- α-cristobalite SiO$_2$, +0.5% biaxial strain in the (001) plane: DFT-HSE06 volume 15.4 Å³/atom; vs measured: unstrained SiO2 (P41212): volume = 14.35 Å³/atom (diffraction)
- hexagonal FeGa$_2$Al$_6$ (P$\bar{6}$2m): DFT-HSE06 lowest optical phonon at the zone centre (negative if imaginary) 87.24 cm⁻¹
- monoclinic Rb$_2$ZrCl$_2$I$_4$ (C2/m): DFT-HSE06 shortest distance from Zr to its first shell of neighbours 2.438 Å, longest distance from Zr to its first shell of neighbours 2.438 Å
- In2SSe2 (Cc): optB88-vdW hole mass (harmonic mean over directions) 0.475 m_e
- kesterite Cu2ZnSnSe4 (I-4), at 6 GPa: DFT-r2SCAN lattice constant a 5.553 Å, lattice constant c 11.09 Å, density 6.087 g/cm³, mean distance to the nearest neighbour 2.376 Å, shortest distance from Sn to its first shell of neighbours 2.533 Å, longest distance from Sn to its first shell of neighbours 2.533 Å; vs measured: Cu2ZnSnSe4 (I-4) at ambient pressure: a = 5.692, c = 11.344 Å (powder X-ray diffraction); Cu2ZnSnSe4 (tetragonal, I-4): density = 5.671 g/cm³ (single crystal, grown by Bridgman method, X-ray density)
- CdIrZn2 (I-4m2): DFT-r2SCAN resistivity times mean free path, ρλ (in the basal plane) 12.73 10⁻¹⁶ Ω m², resistivity times mean free path, ρλ (along c) 13.04 10⁻¹⁶ Ω m²
- Zr3BN (R32): DFT-r2SCAN energy of formation -1.03 eV/atom
- InB3N3P (R3m): r²SCAN-L volume 9.7 Å³/atom
- hexagonal WNi$_2$ (P6/mmm): DFT-PBEsol energy of formation -0.08 eV/atom
- cubic TiAuAl (F$\bar{4}$3m): DFT-PBEsol (remark: without LO-TO splitting) top optical phonon 279 cm-1
- monoclinic Sr$_4$HfPbO$_8$ (P2/m): DFT-r2SCAN calculated band gap 2.36 eV
- La3Rh2In3 (P-62m), on the lattice of Sc3Rh2In3: WC density of states within about 0.2 eV of the Fermi level 0.726 states/eV per atom